Computed values

With PBEsol, we obtain for GeSiN₂O (Cm, #8) (-1.5% (001) biaxial strain) a longest Ge–neighbour distance in the first coordination sphere of 1.833 Å and a (001) out-of-plane strain of 0.319 %.
With WC, we obtain for cubic hafnium oxide (Fm-3m, #225) a theoretical smallest valence-to-conduction band gap at the same k-point of 3.699 eV. In the lab, HfO2 (monoclinic, P21/c) shows a smallest direct gap of 5.61 eV (powder, 300 K, diffuse reflectance).
With HSE06@PBE, we obtain for calcium tellurate (CaTeO₄) (Cmcm, #63) a theoretical smallest valence-to-conduction band gap at the same k-point of 4.414 eV.
Calculations on Nb₅Hf₂N₇ (C2/m, #12) with r2SCAN yield an average volume per atom of 11 Å3/atom.
With PBEsol, we obtain for Sr2TiRuO6 (P4/mmm) (-0.75% biaxial strain in the (001) plane) (remark: doubtful) a near-EF spin polarization of 20.49 % and a maximum local spin moment of 0.370 Bohr magnetons.
With r2SCAN, we obtain for hexagonal zinc sulfide (+2% (0001) biaxial strain) a theoretical smallest valence-to-conduction band gap at the same k-point of 2.672 eV. When unstrained ZnS (2H, P63mc) is measured, the band gap is 3.91 eV (2 K, gap at Gamma).
Calculations on NiVSi (F-43m, #216) with PBEsol (remark: without LO-TO splitting) yield a top zone-centre optical mode of 338 cm^-1.
Calculations on InSc₆YN₈ (Pm, #6) with HSE06 yield a theoretical smallest valence-to-conduction band gap at the same k-point of 1.222 eV.